{"formula": "Ba4MgSn", "sg": "P4/mmm", "xc": "SevenNet-0 (machine-learned potential)", "shear modulus (VRH average) [GPa]": 6.77, "aggregate Young's modulus Y (VRH) [GPa]": 17.99, "C11 [GPa]": 28.65, "C12 [GPa]": 12.70, "C13 [GPa]": 11.84, "C33 [GPa]": 26.50}
{"formula": "AgSnSb2", "sg": "Cmmm", "xc": "HSE", "remark": "without LO-TO splitting", "highest-frequency Γ mode without LO–TO splitting [cm⁻¹]": 130}
{"formula": "1T-SnSe2", "sg": "P-3m1", "case": "+1.5% uniaxial strain along [11-20]", "xc": "r2SCAN+D3(BJ)", "remark": "doubtful", "c-axis lattice thermal conductivity at 300 K [W/m-K]": 1.487, "measured": "unstrained SnSe2 (P-3m1): thermal conductivity = 0.9 W/(m K) (single crystal, along c, 300 K, laser flash)"}
{"formula": "Ag5Pb", "sg": "R32", "xc": "r²SCAN", "electronic DOS in a window of about ±0.2 eV centered on the Fermi energy [states/eV per atom]": 0.271}
{"formula": "K4Na2PBi", "sg": "P-6m2", "xc": "HSE", "lowest optical-branch frequency at the BZ center (negative for an imaginary mode) [cm⁻¹]": 48.67}
{"formula": "Mg3Ge2CN6", "sg": "C2/m", "xc": "revTPSS", "me* [m_e]": 0.44}
{"formula": "Cs2CaS2O8", "sg": "R-3m", "xc": "r²SCAN", "me* [m_e]": 0.58}
{"formula": "Ba2OsH6", "sg": "Fm-3m", "xc": "PET-OMat-S (machine-learned potential)", "lowest optical-branch frequency at the BZ center (negative for an imaginary mode) [cm⁻¹]": 97.88}
{"formula": "InGa2AlSb4", "sg": "I-4", "case": "uniaxial strain ε = +2% along [110]", "xc": "r²SCAN", "computed band-gap energy [eV]": 0.56}
{"formula": "VPb2I6", "sg": "C2/m", "xc": "r2SCAN+rVV10", "computed band-gap energy [eV]": 1.90}
{"formula": "MgZn2O3", "sg": "P3m1", "case": "+3% isotropic strain within the (0001) plane", "xc": "HSE", "computed band-gap energy [eV]": 2.89, "measured": "MgZn2O3 (alloy, P63mc): band gap = 3.99 eV (film, optical transmission)"}
{"formula": "TaNb2C3", "sg": "P-6m2", "xc": "AM05", "electronic DOS in a window of about ±0.4 eV centered on the Fermi energy [states/eV per atom]": 0.744}
{"formula": "LaCoAl6", "sg": "P4/mmm", "xc": "GGA-PBEsol", "bulk resistivity at room temperature [micro-ohm cm]": 18.9}
{"formula": "CsRb2BiF6", "sg": "R3", "case": "+1% isotropic strain within the (0001) plane", "xc": "HSE", "computed direct band gap [eV]": 6.218, "strain energy per atom [meV/atom]": 0.652, "average in-plane normal stress (+ tensile, − compressive) [GPa]": 0.438}
{"formula": "Pb3Zn2Se5", "sg": "R3m", "case": "+2% isotropic strain within the (0001) plane", "xc": "r2SCAN+rVV10", "perpendicular strain ε⊥ along the (0001) normal [%]": -1.982}
{"formula": "Hg3ZnSeTe3", "sg": "Pmm2", "case": "+1.6% isotropic strain within the (001) plane", "xc": "GGA-PBEsol", "lowest optical-branch frequency at the BZ center (negative for an imaginary mode) [cm⁻¹]": 21.27}
{"formula": "lithium indium ditelluride", "sg": "P-3m1", "case": "uniaxial strain ε = +0.75% along [11-20]", "xc": "GGA-PBEsol", "mean atomic volume [Å3/atom]": 26.2}
{"formula": "RbLiSnCl6", "sg": "P312", "case": "at 3 GPa", "xc": "HSE06+BSE", "Eb^exc of the direct-exciton ground state [eV]": 1.603, "energy of the first bright exciton [eV]": 3.301, "refractive index at λ = 589 nm from the Bethe–Salpeter equation": 1.905}
{"formula": "LaY2NO2", "sg": "P-3m1", "case": "on the lattice of LaSc2NO2", "xc": "r²SCAN", "orientationally averaged unscreened plasma frequency [eV]": 4.747, "unscreened plasma energy in the basal plane [eV]": 5.024, "free-carrier plasma energy in the c direction [eV]": 4.138, "⟨ρλ⟩ (orientational average) [10⁻¹⁶ Ω m²]": 17.07, "product of resistivity and electron mean free path in the ab plane [10⁻¹⁶ Ω m²]": 15.18, "c-axis resistivity–mean free path product [10⁻¹⁶ Ω m²]": 22.75}
{"formula": "Cu2GaAlOSe3", "sg": "P1", "xc": "DFT-LDA", "mean atomic volume [Å3/atom]": 17.9}
{"formula": "RbK2Cu3As2", "sg": "R-3m", "xc": "r²SCAN", "computed band-gap energy [eV]": 1.42}
{"formula": "SnAsS3", "sg": "R-3", "xc": "CAM-B3LYP", "computed band-gap energy [eV]": 4.04}
{"formula": "Sc2MoAl2Ga", "sg": "C2/m", "case": "[010], [100] shear strain component = +5.4%", "xc": "DFT-LDA", "electronic DOS in a window of about ±0.2 eV centered on the Fermi energy [states/eV per atom]": 0.757, "strain energy per atom [meV/atom]": 13.48, "τ_shear [GPa]": 4.738}
{"formula": "VNbWC3", "sg": "I4mm", "case": "+1.5% uniaxial strain along [100], other dimensions held", "xc": "r²SCAN", "average nearest-neighbor distance [Å]": 2.100, "min. Nb–1NN distance [Å]": 2.105, "longest Nb bond length in the first coordination shell [Å]": 2.312}
{"formula": "MgTl2SiSe4", "sg": "I-42m", "xc": "GLLB-SC", "hole effective mass (harmonic mean over directions) [m_e]": 0.699}
{"formula": "laurite (ruthenium(IV) sulfide)", "case": "under 6 GPa", "xc": "PET-OMAD-S (machine-learned potential)", "remark": "without LO-TO splitting", "highest-frequency Γ mode without LO–TO splitting [cm⁻¹]": 442}
{"formula": "MgNb2Ni3", "sg": "P4/mmm", "xc": "PBEsol+SOC", "electronic DOS in a window of about ±0.2 eV centered on the Fermi energy [states/eV per atom]": 0.714}
{"formula": "BaNi2Sn2O7", "sg": "I4/mmm", "xc": "DFT-LDA", "remark": "not the ground state", "electronic DOS in a window of about ±0.4 eV centered on the Fermi energy [states/eV per atom]": 0.377, "spin polarisation of the electronic states near the Fermi level [%]": -5.84, "maximum local spin moment [Bohr magnetons]": 1.123}
{"formula": "Y4Pd3PtBi4", "sg": "P-43m", "xc": "PET-OMat-S (machine-learned potential)", "remark": "without LO-TO splitting", "highest-frequency Γ mode without LO–TO splitting [cm⁻¹]": 167}
{"formula": "BNT", "sg": "Imm2", "xc": "DD-RSH-CAM+SOC", "computed direct band gap [eV]": 4.475, "measured": "Bi0.5Na0.5TiO3 (rhombohedral perovskite, R3c): band gap = 3.3 eV"}
{"formula": "Hf3WN4", "sg": "Cmmm", "xc": "r²SCAN", "mean atomic volume [Å3/atom]": 11.2}
{"formula": "MgHf2Au3", "sg": "P4/mmm", "case": "under 10 GPa", "xc": "N12", "remark": "without LO-TO splitting", "highest-frequency Γ mode without LO–TO splitting [cm⁻¹]": 285}